| Formula | Symmetry | System | experiment | Functional | Volume per atom [Å³ per atom] |
|---|---|---|---|---|---|
| GaAlN2 | P3m1, No. 156 | - | - | r2SCAN+rVV10 | 10.8 |
| Lu2Ni5B4 | C2/m, No. 12 | - | - | r2SCAN | 11.4 |
| D022 Pd3In | - | - | - | r2SCAN | 16.0 |
| Nb5Sb4 | I4/m | - | volume 21.02 Å³/atom (diffraction) | r2SCAN | 21.5 |
| VPd2 | Immm | - | volume 14.18 Å³/atom (diffraction) | r2SCAN | 14.5 |
| MnAl2Si | P42/mnm | - | - | r2SCAN | 15.1 |
| ScAlCO | P63mc, No. 186 | - | ScAlCO (R-3m): volume 11.55 Å³/atom (293 K, diffraction) | r2SCAN | 11.6 |
| TiNi4P2 | P42/mnm, No. 136 | - | - | r2SCAN | 11.5 |
| Ba3Sn2P4 | P21/c | - | volume 30.63 Å³/atom (diffraction) | r2SCAN+rVV10 | 30.8 |
| BaTaO3 | Pm-3m, No. 221 | - | - | r2SCAN | 13.7 |
| Y3BiO7 | Cmcm, No. 63 | - | - | r2SCAN | 13.8 |
| Zr3GeO8 | I-42m | - | volume 10.91 Å³/atom (diffraction) | r2SCAN | 11.0 |
| Ba2S3 | I41md | - | - | r2SCAN | 29.2 |
| Ba2PdO3 | Immm | - | volume 17.39 Å³/atom (diffraction) | r2SCAN | 17.5 |
| vanadium monoboride (VB) | Pnma, No. 62 | - | VB (Cmcm): volume 9.43 Å³/atom (diffraction) | r2SCAN+rVV10 | 9.0 |
| YAu2Si | Cmcm, No. 63 | - | - | r2SCAN | 19.0 |
| monoclinic indium tantalate | - | - | volume 11.98 Å³/atom (diffraction) | r2SCAN | 12.1 |
| CuInW2O8 | C2/c, No. 15 | - | volume 11.68 Å³/atom (diffraction) | r2SCAN | 11.6 |
| KBa3N | P63/mmc, No. 194 | - | - | r2SCAN | 51.6 |
| HfSnO4 | Cmmm, No. 65 | - | - | r2SCAN | 12.3 |
| Mn2Co3Si | P63/mmc, No. 194 | - | - | r2SCAN | 12.2 |
| Mg2Ir5BeB2 | P4/mbm, No. 127 | - | - | r2SCAN | 12.2 |
| AsSe3 | C2/c, No. 15 | nonmagnetic calculation | - | r2SCAN+D4 | 30.0 |
| BaSiS3 | P21/c, No. 14 | - | - | r2SCAN+rVV10 | 25.7 |